DFT results

1. H in I4/mmm, at a pressure of 1 GPa: r2SCAN+D3(BJ) (remark: doubtful: two programs disagree under rVV10) min. optical phonon freq. at Γ (imag. as negative) 244.1 cm-1
2. Ta2AlGaB2 in Pm: LDA average DOS within approximately ±0.4 eV of the Fermi level 0.365 states/eV per atom, formation energy referenced to the Cmcm phases of TaAlB and TaGaB -2.345 meV atom⁻¹
3. B19 MoIr in Pmma, -3% uniaxial strain parallel to [001]: HSE06 average volume per atom 14.3 Å³ per atom [lab value: unstrained MoIr (Pmma): volume = 14.64 Å³/atom (diffraction)]
4. ordered K3AuI0.5Br1.5 in C2: r2SCAN min. optical phonon freq. at Γ (imag. as negative) 33.61 cm-1, average high-frequency dielectric constant 2.911, directionally averaged long-wavelength refractive index 1.706